Relaxed structures from a DFT study of interstitial Pd in ZnS (F-43m)

They can include metastable forms and reference structures, such as a clean host or a free molecule. Learned potentials proposed many of the starting structures, and made any amorphous part.

A periodic cell (PdS64Zn64, charge +2), relaxed in r2SCAN:
129
Lattice="-10.7802 0 10.7802 0 10.7802 10.7802 -10.7802 10.7802 0" pbc="T T T"
Zn -0.011 0.024 0.012
Zn -2.685 2.68 0.01
Zn -2.684 0.024 2.684
Zn -0.01 2.68 2.685
Zn -5.372 2.758 2.653
Zn -8.083 5.404 2.686
Zn -5.391 8.069 2.685
Zn -8.105 10.721 2.656
S -4.035 4.064 4.036
S -6.737 6.735 4.035
S -9.439 9.405 4.037
S -12.126 12.127 4.051
Zn -5.337 0.191 5.339
Zn -8.133 13.295 5.343
Zn -8.094 2.752 5.381
Zn -2.651 2.758 5.372
Zn -10.791 5.404 5.392
Zn -5.388 5.401 5.389
Zn -8.086 8.072 5.389
Zn -2.685 8.068 5.391
Zn -10.821 10.721 5.371
Zn -5.381 10.723 5.382
S -6.737 4.063 6.738
S -9.441 6.734 6.738
S -4.034 6.734 6.738
S -12.179 9.389 6.743
S -6.737 9.406 6.738
S -9.474 12.035 6.743
S -14.777 12.217 6.745
S -12.071 14.864 6.742
Zn -8.138 0.19 8.136
Zn -10.824 2.758 8.104
Zn -5.382 2.752 8.094
Zn -8.087 5.401 8.086
Zn -2.685 5.404 8.083
Zn -10.791 8.068 8.085
Zn -5.389 8.071 8.086
Zn -16.141 8.438 8.127
Zn -8.094 10.723 8.094
Zn -2.654 10.721 8.105
Zn -13.45 10.833 8.054
Zn -5.341 13.294 8.135
Zn -10.805 13.42 8.053
Zn -8.126 15.824 8.125
S -9.44 4.065 9.44
S -12.162 6.729 9.425
S -6.738 6.734 9.441
S -9.448 9.394 9.448
S -4.035 9.405 9.439
S -12.128 12.124 9.443
S -14.805 14.854 9.448
S -12.094 17.522 9.425
S -14.768 9.527 9.489
S -6.743 12.034 9.475
S -17.511 12.215 9.477
S -9.487 14.72 9.488
Zn -8.104 2.757 10.822
Zn -10.788 5.393 10.785
Zn -5.392 5.403 10.788
Zn -13.463 8.081 10.794
Zn -8.085 8.068 10.79
Zn -5.369 10.721 10.82
Zn -16.202 10.833 10.807
Zn -10.776 10.771 10.776
Zn -8.052 13.421 10.805
Zn -13.479 13.482 10.777
Zn -10.793 16.168 10.793
Zn -13.469 18.864 10.785
S -12.128 4.041 12.128
S -14.829 6.728 12.097
S -17.514 9.39 12.079
S -12.127 9.432 12.128
S -20.204 12.127 12.13
S -14.813 12.126 12.128
S -9.442 12.126 12.128
S -4.05 12.127 12.127
S -12.128 14.819 12.129
S -6.742 14.863 12.074
S -9.427 17.521 12.097
S -12.128 20.213 12.128
S -9.426 6.728 12.159
S -6.742 9.39 12.177
S -17.514 14.864 12.181
S -14.829 17.521 12.159
Zn -8.053 10.834 13.448
Zn -13.468 5.394 13.471
Zn -10.792 8.081 13.462
Zn -13.479 10.772 13.479
Zn -16.204 13.42 13.451
Zn -10.777 13.482 13.479
Zn -18.904 16.159 13.531
Zn -13.464 16.168 13.464
Zn -16.129 18.888 13.522
Zn -10.787 18.865 13.47
S -12.093 6.729 14.831
S -14.806 9.394 14.807
S -9.487 9.528 14.767
S -17.513 12.035 14.783
S -12.127 12.125 14.814
S -6.745 12.217 14.779
S -14.768 14.719 14.769
S -20.195 14.762 14.84
S -9.449 14.854 14.807
S -12.162 17.521 14.831
S -14.839 20.274 14.838
S -17.508 17.514 14.997
Zn -8.11 8.439 16.125
Zn -16.131 15.825 16.129
Zn -21.5 16.16 16.133
Zn -13.525 18.889 16.129
Zn -10.806 10.832 16.203
Zn -13.451 13.42 16.204
S -12.076 9.388 17.515
S -14.782 12.035 17.514
S -9.478 12.217 17.511
S -17.516 14.542 17.519
S -12.183 14.865 17.515
S -20.031 17.514 17.527
Pd -17.518 17.519 17.519
S -15.004 17.516 17.51
S -17.517 20.499 17.517
Zn -13.537 16.161 18.902
Zn -21.509 18.887 18.906
S -17.528 17.514 20.04
S -12.129 12.127 20.206
S -14.84 14.762 20.197
S -20.197 20.274 20.198
Zn -16.134 16.16 21.504
Zn -18.907 18.888 21.514

A periodic cell (PdS64Zn64), relaxed in r2SCAN:
129
Lattice="-10.7802 0 10.7802 0 10.7802 10.7802 -10.7802 10.7802 0" pbc="T T T"
Zn -2.689 2.691 0.004
Zn -8.08 8.085 0.011
Zn -0.054 0.06 0.052
Zn -5.288 5.291 0.1
Zn -2.694 0.004 2.693
Zn -5.386 2.692 2.699
Zn -0.003 2.692 2.691
Zn -8.088 5.395 2.694
Zn -2.694 5.389 2.696
Zn -10.78 8.087 2.694
Zn -5.393 8.089 2.695
S -4.043 4.042 4.043
S -6.739 6.737 4.041
S -9.434 9.433 4.04
S -12.127 12.126 4.043
Zn -5.321 0.074 5.319
Zn -0.091 5.302 5.298
Zn -8.086 2.702 5.388
Zn -2.698 2.694 5.386
Zn -10.782 5.393 5.388
Zn -5.391 5.394 5.39
Zn -13.474 8.086 5.39
Zn -8.087 8.088 5.389
Zn -2.698 8.089 5.391
Zn -10.779 10.781 5.39
Zn -8.084 13.472 5.388
S -6.737 4.044 6.737
S -9.434 6.737 6.737
S -4.042 6.737 6.739
S -12.129 9.434 6.736
S -6.737 9.433 6.737
S -14.807 12.142 6.743
S -9.432 12.129 6.737
S -12.147 14.801 6.742
Zn -8.086 0.034 8.082
Zn -10.783 2.701 8.083
Zn -5.39 2.701 8.085
Zn -13.475 5.394 8.082
Zn -8.086 5.393 8.085
Zn -2.696 5.394 8.087
Zn -16.148 8.088 8.089
Zn -10.781 8.088 8.084
Zn -5.39 8.088 8.086
Zn -0.015 8.088 8.079
Zn -13.474 10.78 8.087
Zn -8.086 10.781 8.085
Zn -10.782 13.473 8.086
Zn -5.39 13.473 8.083
Zn -8.084 16.122 8.089
S -9.435 4.043 9.433
S -12.13 6.736 9.431
S -6.738 6.738 9.433
S -14.82 9.442 9.438
S -9.434 9.433 9.434
S -4.041 9.434 9.432
S -17.513 12.138 9.438
S -12.129 12.127 9.434
S -6.737 12.129 9.431
S -14.823 14.824 9.434
S -9.439 14.815 9.439
S -12.13 17.519 9.435
Zn -8.085 2.701 10.78
Zn -10.78 5.394 10.779
Zn -5.39 5.393 10.78
Zn -13.474 8.09 10.777
Zn -8.085 8.087 10.78
Zn -2.696 8.087 10.779
Zn -16.172 10.787 10.782
Zn -10.783 10.783 10.781
Zn -5.391 10.78 10.778
Zn -13.475 13.479 10.781
Zn -8.086 13.472 10.78
Zn -10.782 16.177 10.779
S -12.126 4.042 12.128
S -9.432 6.736 12.128
S -17.515 9.441 12.131
S -12.13 9.435 12.129
S -6.737 9.433 12.128
S -20.21 12.14 12.139
S -14.823 12.133 12.128
S -9.435 12.128 12.128
S -4.043 12.125 12.127
S -17.517 14.825 12.127
S -12.129 14.826 12.127
S -14.823 17.519 12.127
S -9.437 17.517 12.128
S -12.138 20.212 12.138
S -14.798 6.743 12.15
S -6.743 14.798 12.15
Zn -8.083 5.394 13.474
Zn -10.778 8.09 13.473
Zn -5.392 8.086 13.474
Zn -18.864 10.782 13.475
Zn -13.476 10.788 13.474
Zn -8.089 10.781 13.473
Zn -16.171 13.479 13.475
Zn -10.783 13.479 13.473
Zn -13.476 16.174 13.475
S -12.148 6.744 14.801
S -14.822 9.436 14.82
S -9.441 9.443 14.819
S -17.517 12.126 14.822
S -12.131 12.134 14.822
S -6.744 12.142 14.806
S -20.208 14.802 14.803
S -14.824 14.825 14.822
S -9.435 14.824 14.821
S -17.516 17.518 14.822
S -12.128 17.519 14.822
S -14.809 20.209 14.808
Zn -8.09 8.09 16.149
Zn -16.169 10.782 16.168
Zn -10.785 10.787 16.169
Zn -13.478 13.479 16.17
Zn -16.172 16.176 16.171
S -20.352 17.454 17.399
S -17.458 20.328 17.447
S -12.135 9.441 17.512
S -14.823 12.127 17.517
S -9.441 12.14 17.509
S -17.515 14.815 17.513
S -12.128 14.825 17.515
S -14.823 17.517 17.515
Pd -18.78 18.65 18.823
Zn -13.476 10.783 18.862
S -12.14 12.14 20.209
S -14.8 14.799 20.208
S -20.27 20.293 20.264
S -17.391 17.436 20.364

A periodic cell (PdS64Zn64, charge +1, atomic moments summing to 0.9 μB), relaxed in r2SCAN:
129
Lattice="-10.7802 0 10.7802 0 10.7802 10.7802 -10.7802 10.7802 0" pbc="T T T"
Zn -2.689 2.691 0.005
Zn -2.689 0.013 2.689
Zn -5.379 2.742 2.666
Zn -0.005 2.691 2.689
Zn -8.089 5.401 2.691
Zn -8.093 10.746 2.669
S -4.036 4.06 4.037
S -6.737 6.739 4.036
S -9.438 9.419 4.037
S -12.126 12.129 4.046
Zn -5.352 0.122 5.351
Zn -8.09 2.738 5.385
Zn -2.665 2.742 5.379
Zn -10.785 5.401 5.387
Zn -5.388 5.403 5.388
Zn -8.087 8.081 5.388
Zn -10.807 10.745 5.381
Zn -5.384 10.747 5.385
Zn -8.122 13.367 5.352
S -6.737 4.062 6.738
S -9.439 6.739 6.737
S -4.035 6.739 6.738
S -12.154 9.413 6.743
S -6.737 9.416 6.738
S -9.457 12.071 6.74
S -14.796 12.191 6.739
S -12.098 14.849 6.743
Zn -8.124 0.122 8.123
Zn -10.811 2.742 8.095
Zn -5.385 2.738 8.089
Zn -8.088 5.403 8.087
Zn -2.69 5.401 8.088
Zn -10.785 8.081 8.087
Zn -5.388 8.08 8.087
Zn -16.117 8.336 8.141
Zn -8.09 10.747 8.09
Zn -2.666 10.744 8.093
Zn -13.454 10.831 8.059
Zn -10.8 13.434 8.059
Zn -5.351 13.366 8.123
Zn -8.14 15.932 8.141
S -9.439 4.061 9.438
S -12.146 6.734 9.428
S -6.737 6.739 9.439
S -9.445 9.419 9.444
S -4.035 9.418 9.438
S -12.127 12.129 9.441
S -14.809 14.839 9.445
S -12.108 17.523 9.43
S -14.769 9.52 9.487
S -6.739 12.07 9.457
S -17.516 12.191 9.459
S -9.483 14.737 9.485
Zn -10.785 0.013 10.786
Zn -8.097 2.742 10.808
Zn -10.785 5.4 10.783
Zn -5.386 5.401 10.783
Zn -13.463 8.082 10.793
Zn -8.088 8.081 10.783
Zn -5.38 10.744 10.805
Zn -16.197 10.831 10.802
Zn -10.781 10.78 10.78
Zn -8.057 13.433 10.802
Zn -13.474 13.482 10.781
Zn -10.79 16.177 10.791
Zn -13.471 18.863 10.784
S -12.127 4.044 12.128
S -14.827 6.734 12.111
S -9.428 6.734 12.144
S -17.511 9.414 12.103
S -12.127 9.434 12.127
S -20.209 12.13 12.128
S -14.814 12.129 12.128
S -9.441 12.129 12.127
S -4.046 12.13 12.127
S -12.127 14.825 12.128
S -6.743 14.848 12.101
S -14.826 17.524 12.145
S -9.429 17.524 12.11
S -12.127 20.214 12.127
S -6.743 9.413 12.152
S -17.512 14.848 12.153
Zn -13.471 5.4 13.472
Zn -16.167 8.081 13.472
Zn -10.792 8.082 13.462
Zn -13.474 10.78 13.474
Zn -8.058 10.83 13.453
Zn -16.197 13.434 13.453
Zn -10.781 13.482 13.474
Zn -18.88 16.168 13.505
Zn -13.465 16.177 13.464
Zn -16.153 18.88 13.502
Zn -10.784 18.863 13.472
S -12.109 6.734 14.828
S -14.809 9.42 14.811
S -9.486 9.52 14.768
S -17.514 12.071 14.799
S -12.128 12.13 14.814
S -6.739 12.191 14.796
S -14.771 14.738 14.771
S -20.203 14.793 14.831
S -9.446 14.839 14.811
S -12.146 17.523 14.826
S -14.831 20.248 14.831
S -17.514 17.52 14.888
Zn -8.138 8.335 16.113
Zn -16.116 15.932 16.113
Zn -13.471 8.081 16.168
Zn -10.801 10.831 16.196
Zn -13.454 13.434 16.197
Zn -21.526 16.168 16.155
Zn -13.504 18.88 16.153
S -12.099 9.412 17.512
S -14.797 12.07 17.516
S -9.459 12.191 17.516
S -17.516 14.624 17.518
S -12.156 14.849 17.512
S -20.143 17.52 17.522
Pd -17.518 17.524 17.519
S -14.892 17.521 17.514
S -17.518 20.418 17.517
Zn -13.51 16.169 18.879
Zn -21.531 18.879 18.882
S -17.521 17.52 20.148
S -12.127 12.13 20.21
S -14.831 14.793 20.205
S -20.204 20.248 20.205
Zn -16.156 16.168 21.529
Zn -18.882 18.88 21.534

A periodic cell (PdS27Zn27, charge +2), relaxed in r2SCAN:
55
Lattice="-8.0852 0 8.0852 0 8.0852 8.0852 -8.0852 8.0852 0" pbc="T T T"
Zn -2.592 2.628 0.054
Zn -5.413 5.393 0.102
Zn -2.563 0.077 2.563
Zn -0.032 2.603 2.602
Zn -5.385 2.683 2.742
Zn -8.056 5.358 2.719
Zn -2.707 5.366 2.739
Zn -5.398 8.04 2.735
S -4.043 4.013 4.077
S -6.746 6.7 4.079
S -9.423 9.401 4.072
Zn -10.539 5.472 5.332
Zn -8.049 2.652 5.432
Zn -5.395 5.365 5.416
Zn -8.089 8.039 5.409
Zn -2.693 8.037 5.43
Zn -13.477 8.118 5.44
Zn -10.799 10.763 5.411
Zn -0.078 5.388 5.454
Zn -5.439 10.516 5.483
S -6.729 4.005 6.767
S -9.413 6.728 6.823
S -4.05 6.698 6.77
S -6.798 9.343 6.838
S -12.112 9.407 6.774
S -9.445 12.071 6.773
Zn -8.064 5.332 8.109
Zn -5.376 8.031 8.124
Zn -10.803 8.085 8.147
Zn -13.483 10.743 8.088
Zn -10.769 13.454 8.076
Zn -8.071 16.141 8.087
Zn -8.127 10.767 8.157
S -14.804 9.37 9.441
S -4.05 9.421 9.436
S -12.096 12.067 9.418
S -9.405 14.761 9.437
S -9.433 4.025 9.468
S -12.122 6.713 9.481
S -6.78 6.726 9.467
S -9.453 9.407 9.49
S -6.737 12.078 9.468
Zn -5.249 5.494 10.546
Zn -8.112 8.09 10.843
Zn -10.8 10.762 10.84
S -9.388 12.068 12.149
S -12.05 14.899 12.137
S -9.443 6.707 12.154
S -12.124 9.367 12.163
S -6.725 9.399 12.153
S -14.987 12.013 12.185
Pd -13.078 12.954 13.023
S -9.417 9.384 14.838
S -14.815 14.788 14.848
S -12.133 12.056 14.961

A periodic cell (PdS27Zn27), relaxed in r2SCAN with forces of up to 0.16 eV/Å left:
55
Lattice="-8.0852 0 8.0852 0 8.0852 8.0852 -8.0852 8.0852 0" pbc="T T T"
Zn -2.682 2.704 0.043
Zn -5.419 5.419 0.017
Zn -8.086 8.098 0.02
Zn -8.087 5.414 2.708
Zn -10.776 8.098 2.71
Zn -5.423 8.171 2.782
Zn -8.036 10.775 2.78
Zn -2.832 5.378 2.887
S -4.128 3.978 4.077
S -6.741 6.747 4.065
S -9.43 9.434 4.062
Zn -2.695 2.696 5.385
Zn -10.782 5.427 5.389
Zn -5.404 5.407 5.396
Zn -2.706 8.115 5.438
Zn -8.022 8.168 5.386
Zn -8.097 13.472 5.41
S -9.426 6.835 6.599
S -6.728 3.973 6.675
S -12.224 9.469 6.665
S -9.459 12.123 6.739
S -4.056 6.73 6.75
S -6.711 9.47 6.773
Zn -7.887 5.335 8.022
Zn -10.874 8.273 8.003
Zn -5.418 2.69 8.108
Zn -2.703 5.395 8.097
Zn -5.367 8.112 8.102
Zn -8.095 10.812 8.089
Pd -10.012 6.12 8.835
S -6.689 6.738 9.432
S -9.474 9.487 9.415
S -12.154 12.125 9.431
S -6.761 12.139 9.439
S -9.439 14.824 9.441
S -9.404 3.908 9.521
S -12.284 6.817 9.474
S -14.835 9.442 9.464
S -4.047 9.436 9.461
Zn -8.218 7.994 10.683
Zn -5.464 10.745 10.764
Zn -10.791 10.822 10.793
Zn -13.465 13.488 10.8
S -6.83 9.37 12.06
S -9.443 12.146 12.132
S -12.141 14.84 12.131
S -9.473 6.731 12.198
S -12.116 9.476 12.173
S -14.792 12.142 12.173
Zn -5.473 8.078 13.428
Zn -8.133 10.737 13.427
Zn -13.439 10.835 13.536
S -14.855 14.822 14.829
S -9.435 9.436 14.851
S -12.1 12.167 14.874

A periodic cell (PdS27Zn27), relaxed in r2SCAN with forces of up to 0.17 eV/Å left:
55
Lattice="-8.0852 0 8.0852 0 8.0852 8.0852 -8.0852 8.0852 0" pbc="T T T"
Zn -8.01 8.039 0.038
Zn -8.013 10.692 2.688
Zn -5.261 7.933 2.797
S -4.077 3.879 3.93
S -6.817 6.694 4.026
S -9.443 9.405 4.002
Pd -3.553 6.161 4.574
Zn -2.72 2.676 5.33
Zn -8.127 8.083 5.356
Zn -5.619 5.318 5.46
S -9.421 6.696 6.716
S -12.124 9.396 6.694
S -6.783 9.44 6.685
S -9.47 12.137 6.667
S -6.758 3.927 6.787
S -4.07 6.801 6.849
Zn -10.781 8.067 8.029
Zn -8.139 10.804 8.008
Zn -8.075 5.372 8.064
Zn -2.719 5.391 8.052
Zn -5.462 8.143 8.069
Zn -13.431 10.696 8.116
Zn -2.695 10.743 8.064
S -9.347 3.934 9.382
S -12.098 6.681 9.351
S -6.745 6.719 9.393
S -9.446 9.426 9.367
S -4.048 9.405 9.394
S -12.123 12.107 9.414
S -6.775 12.118 9.363
S -9.44 14.795 9.398
S -14.723 9.326 9.483
Zn -10.685 5.288 10.578
Zn -5.394 5.384 10.741
Zn -8.062 8.129 10.691
Zn -2.701 8.07 10.736
Zn -5.453 10.742 10.674
Zn -10.771 10.78 10.736
Zn -8.122 13.448 10.729
S -9.302 6.756 12.05
S -6.73 9.407 12.091
S -12.099 9.464 12.119
S -14.808 12.102 12.093
S -9.424 12.091 12.11
S -12.119 14.792 12.092
Zn -8.07 5.383 13.43
Zn -5.388 8.061 13.435
Zn -8.073 10.746 13.433
Zn -10.773 13.457 13.442
Zn -10.681 8.251 13.513
Zn -13.481 10.781 13.452
S -12.1 12.086 14.794
S -14.806 14.789 14.793
S -9.339 9.424 14.877
Zn -13.47 13.439 16.116

A periodic cell (PdS64Zn64, charge +1, atomic moments summing to 0.9 μB), relaxed in r2SCAN with forces of up to 0.12 eV/Å left:
129
Lattice="-10.7802 0 10.7802 0 10.7802 10.7802 -10.7802 10.7802 0" pbc="T T T"
Zn -2.695 0.004 2.698
Zn -2.692 5.353 2.717
Zn -5.373 8.04 2.714
Zn -10.781 8.088 2.693
Zn -8.104 10.785 2.702
Zn -10.781 13.471 2.697
S -6.75 6.731 4.043
S -9.434 9.428 4.041
S -4.051 4.016 4.066
S -12.133 12.127 4.056
Zn -5.374 5.423 5.369
Zn -8.088 8.087 5.389
Zn -16.184 10.768 5.423
Zn -10.769 10.784 5.374
Zn -13.462 13.481 5.414
Zn -8.092 13.47 5.382
S -6.789 4.108 6.689
S -9.433 6.729 6.727
S -4.051 6.791 6.705
S -12.073 9.336 6.679
S -6.752 9.447 6.721
S -9.451 12.128 6.738
S -12.139 14.85 6.742
S -14.813 12.12 6.806
Zn -5.445 2.903 8.031
Zn -2.665 5.503 8.038
Zn -13.418 10.532 8.018
Zn -8.109 5.423 8.105
Zn -10.757 8.035 8.111
Zn -5.401 8.12 8.074
Zn -8.092 10.786 8.082
Zn -10.816 13.48 8.065
Zn -5.394 13.463 8.082
Zn -8.117 16.124 8.068
S -9.419 4.02 9.425
S -12.112 6.68 9.427
S -6.77 6.792 9.424
S -14.836 9.232 9.42
S -4.046 9.442 9.43
S -9.461 9.451 9.426
S -17.461 12.124 9.434
S -12.188 12.122 9.437
S -6.746 12.122 9.432
S -9.46 14.79 9.434
S -14.835 15.021 9.424
S -12.107 17.565 9.435
Pd -14.767 12.126 9.474
Zn -10.754 16.21 10.749
Zn -10.78 0.003 10.78
Zn -10.767 5.356 10.789
Zn -5.439 5.505 10.814
Zn -13.453 7.981 10.811
Zn -8.117 8.122 10.787
Zn -2.695 8.116 10.783
Zn -16.257 10.541 10.812
Zn -10.813 10.768 10.798
Zn -5.395 10.783 10.781
Zn -18.852 13.482 10.79
Zn -8.092 13.463 10.783
Zn -2.695 13.464 10.783
Zn -13.423 13.766 10.84
Zn -5.399 16.13 10.783
Zn -8.116 18.814 10.751
S -12.128 4.025 12.132
S -14.832 6.678 12.149
S -9.438 6.735 12.122
S -12.142 9.397 12.118
S -6.745 9.44 12.133
S -20.204 12.128 12.122
S -14.828 12.123 12.055
S -9.447 12.111 12.124
S -4.045 12.12 12.132
S -17.519 14.849 12.113
S -6.749 14.799 12.138
S -9.435 17.509 12.137
S -12.12 20.22 12.136
S -17.578 9.343 12.175
S -12.063 14.902 12.191
S -14.824 17.566 12.153
Zn -13.468 10.777 13.434
Zn -16.196 13.48 13.436
Zn -8.097 5.398 13.476
Zn -10.78 8.075 13.478
Zn -5.401 8.12 13.501
Zn -8.088 10.779 13.481
Zn -10.761 13.448 13.495
Zn -5.394 13.462 13.48
Zn -13.504 16.21 13.499
Zn -8.086 16.159 13.474
S -12.136 6.733 14.82
S -9.436 9.427 14.821
S -14.832 9.453 14.789
S -17.519 12.127 14.801
S -12.136 12.112 14.806
S -6.732 12.114 14.842
S -20.217 14.819 14.82
S -14.824 14.791 14.791
S -9.433 14.815 14.824
S -17.519 17.51 14.819
S -12.117 17.509 14.82
S -14.818 20.228 14.848
Zn -13.473 8.123 16.134
Zn -16.187 16.124 16.137
Zn -13.502 18.812 16.143
Zn -10.778 5.398 16.161
Zn -8.095 8.071 16.161
Zn -16.174 10.788 16.16
Zn -10.778 10.781 16.166
Zn -13.476 13.464 16.161
Zn -8.099 13.46 16.158
Zn -10.782 16.159 16.171
S -12.129 9.442 17.507
S -14.825 12.123 17.509
S -9.418 12.115 17.523
S -17.525 14.799 17.509
S -12.122 14.799 17.505
S -14.824 17.449 17.486
S -20.217 17.512 17.519
S -17.515 20.173 17.523
Zn -16.215 18.739 18.822
Zn -18.842 21.544 18.848
Zn -10.766 8.117 18.85
Zn -13.477 10.784 18.86
Zn -10.78 13.463 18.861
Zn -13.475 16.13 18.859
S -12.126 12.121 20.211
S -14.825 14.799 20.213
S -17.551 17.45 20.213
S -20.196 20.225 20.213

A periodic cell (PdS27Zn27), relaxed in r2SCAN with forces of up to 0.14 eV/Å left:
55
Lattice="-8.0852 0 8.0852 0 8.0852 8.0852 -8.0852 8.0852 0" pbc="T T T"
Zn -0.017 0.027 0.015
Zn -2.633 2.642 0.037
Zn -5.384 5.385 0.026
Zn -2.594 0.075 2.591
Zn -0.06 2.616 2.606
Zn -8.078 5.388 2.696
Zn -5.385 8.082 2.696
S -4.032 4.028 4.031
S -6.729 6.727 4.04
S -9.423 9.428 4.045
Zn -10.749 5.396 5.37
Zn -5.38 5.383 5.383
Zn -13.453 8.091 5.379
Zn -8.079 8.081 5.384
Zn -10.776 10.78 5.39
Zn -5.392 10.754 5.379
Zn -8.091 13.459 5.383
S -6.73 4.032 6.729
S -9.418 6.73 6.736
S -4.036 6.729 6.729
S -12.114 9.425 6.74
S -6.736 9.413 6.74
S -9.426 12.109 6.744
Zn -5.377 2.695 8.072
Zn -8.076 5.385 8.076
Zn -2.692 5.382 8.069
Zn -10.771 8.08 8.08
Zn -5.383 8.08 8.076
Zn -8.08 10.77 8.086
S -9.429 4.039 9.423
S -12.115 6.737 9.437
S -6.732 6.731 9.42
S -14.801 9.415 9.411
S -9.43 9.421 9.432
S -4.041 9.429 9.418
S -12.111 12.114 9.42
S -6.741 12.113 9.437
S -9.409 14.795 9.403
Zn -5.368 5.396 10.719
Zn -10.773 5.391 10.78
Zn -8.077 8.083 10.774
Zn -10.774 10.776 10.778
Zn -5.389 10.775 10.777
S -12.001 14.971 12.039
S -9.418 6.731 12.121
S -12.116 9.418 12.123
S -6.729 9.417 12.123
S -14.948 12.016 12.05
S -9.421 12.115 12.121
Pd -13.372 13.408 13.244
Zn -10.772 8.076 13.467
Zn -8.072 10.775 13.465
S -9.419 9.419 14.808
S -12.064 12.062 14.914
S -14.857 14.857 14.875

A periodic cell (PdS27Zn27, charge +2), relaxed in HSE06:
55
Lattice="-8.0852 0 8.0852 0 8.0852 8.0852 -8.0852 8.0852 0" pbc="T T T"
Zn -2.637 0.227 2.638
Zn -5.441 7.877 2.647
Zn -5.406 2.749 2.685
Zn -2.677 5.336 2.682
S -4.041 4.036 4.044
S -6.805 6.628 4.062
S -9.358 9.536 4.06
Zn -8.088 8.083 5.335
Zn -5.45 0.226 5.448
Zn -2.682 2.747 5.405
Zn -5.408 5.333 5.407
Zn -10.766 5.774 5.414
Zn -2.64 7.873 5.446
Zn -5.418 10.407 5.425
S -6.766 4.005 6.764
S -4.06 6.625 6.806
S -9.38 6.804 6.795
S -6.787 9.342 6.794
S -12.112 9.535 6.812
S -9.404 12.145 6.766
Zn -8.086 0.007 8.088
Zn -8.087 5.357 8.087
Zn -10.841 8.082 8.087
Zn -5.329 8.082 8.09
Zn -8.084 10.793 8.087
Zn -13.52 10.794 8.177
Zn -10.731 13.475 8.163
S -9.405 4.004 9.413
S -12.112 6.626 9.37
S -6.792 6.804 9.38
S -9.381 9.345 9.384
S -4.059 9.539 9.364
S -6.765 12.148 9.41
S -14.791 9.359 9.463
S -9.46 14.884 9.46
S -12.108 12.116 9.656
Zn -16.072 10.793 10.74
Zn -8.165 13.479 10.733
Zn -5.404 5.768 10.753
Zn -8.085 8.081 10.841
Zn -10.755 10.405 10.751
S -9.361 6.624 12.117
S -12.125 9.107 12.136
S -6.815 9.537 12.115
S -14.593 12.116 12.15
Pd -12.128 12.128 12.131
S -9.662 12.12 12.111
S -12.13 15.151 12.126
Zn -8.186 10.797 13.517
Zn -16.087 13.475 13.528
S -12.143 12.118 14.604
S -9.46 9.361 14.797
S -14.795 14.887 14.8
Zn -10.737 10.795 16.08
Zn -13.525 13.476 16.095

A periodic cell (PdS27Zn27, charge +1, net moment 1 μB), relaxed in HSE06 with forces of up to 0.14 eV/Å left:
55
Lattice="-8.0852 0 8.0852 0 8.0852 8.0852 -8.0852 8.0852 0" pbc="T T T"
Zn -2.658 0.126 2.659
Zn -5.398 2.728 2.689
Zn -2.686 5.359 2.69
Zn -5.424 7.968 2.665
S -4.044 4.039 4.048
S -6.774 6.668 4.046
S -9.394 9.487 4.05
Zn -8.083 8.083 5.341
Zn -5.43 0.127 5.428
Zn -2.686 2.727 5.398
Zn -5.402 5.362 5.401
Zn -10.73 5.655 5.448
Zn -2.658 7.967 5.427
Zn -5.446 10.53 5.453
S -6.751 4.013 6.75
S -4.042 6.668 6.774
S -9.375 6.805 6.801
S -6.792 9.355 6.798
S -12.122 9.49 6.773
S -9.419 12.141 6.751
Zn -8.083 0.004 8.087
Zn -8.085 5.353 8.085
Zn -10.836 8.085 8.089
Zn -5.337 8.082 8.086
Zn -13.495 10.793 8.136
Zn -8.086 10.811 8.088
Zn -10.758 13.462 8.137
S -9.416 4.017 9.424
S -12.124 6.668 9.403
S -6.798 6.805 9.376
S -9.377 9.354 9.38
S -4.048 9.489 9.399
S -6.751 12.143 9.425
S -9.446 14.85 9.446
S -14.807 9.397 9.451
S -12.126 12.12 9.527
Zn -5.443 5.65 10.722
Zn -10.726 10.529 10.72
Zn -8.087 8.084 10.837
Zn -16.115 10.795 10.765
Zn -8.141 13.464 10.761
S -9.395 6.666 12.129
S -12.125 9.231 12.132
S -6.774 9.492 12.125
S -14.72 12.121 12.133
Pd -12.127 12.134 12.13
S -9.534 12.122 12.128
S -12.131 15.023 12.128
Zn -8.143 10.795 13.494
Zn -16.116 13.462 13.498
S -12.13 12.122 14.733
S -9.448 9.398 14.814
S -14.808 14.847 14.813
Zn -10.762 10.797 16.122
Zn -13.496 13.463 16.124

A periodic cell (PdS27Zn27), relaxed in HSE06:
55
Lattice="-8.0852 0 8.0852 0 8.0852 8.0852 -8.0852 8.0852 0" pbc="T T T"
Zn -0.017 0.017 0.021
Zn -2.602 2.6 0.066
Zn -2.632 0.031 2.638
Zn -0.053 2.609 2.619
Zn -8.07 5.379 2.692
Zn -5.377 8.071 2.695
S -4.032 4.029 4.031
S -6.729 6.724 4.039
S -9.426 9.414 4.047
Zn -5.378 0.031 5.379
Zn -8.077 2.7 5.382
Zn -2.685 2.697 5.384
Zn -10.747 5.386 5.388
Zn -5.378 5.383 5.381
Zn -0.009 5.382 5.372
Zn -8.074 8.074 5.387
Zn -2.692 8.071 5.378
Zn -5.378 10.723 5.39
S -6.729 4.038 6.73
S -9.417 6.734 6.737
S -4.038 6.727 6.733
S -12.114 9.437 6.74
S -6.733 9.415 6.736
S -9.421 12.116 6.736
Zn -5.383 2.7 8.078
Zn -13.455 5.38 8.091
Zn -8.079 5.386 8.079
Zn -2.69 5.383 8.072
Zn -10.771 8.085 8.076
Zn -5.385 8.077 8.079
Zn -8.076 10.777 8.078
S -9.423 4.036 9.434
S -12.114 6.737 9.429
S -6.737 6.736 9.418
S -14.799 9.405 9.419
S -9.429 9.43 9.425
S -4.039 9.412 9.434
S -12.115 12.119 9.424
S -6.731 12.119 9.423
S -9.415 14.796 9.421
Zn -5.387 5.386 10.747
Zn -10.774 5.392 10.776
Zn -8.079 8.089 10.766
Zn -10.774 10.78 10.774
Zn -5.386 10.78 10.77
S -14.938 12.065 12.011
S -9.425 6.74 12.113
S -12.115 9.416 12.119
S -6.739 9.435 12.116
S -9.425 12.119 12.119
S -12.074 14.909 12.062
Pd -13.38 13.246 13.419
S -9.411 9.403 14.801
S -14.852 14.873 14.849
S -12.001 12.047 14.955
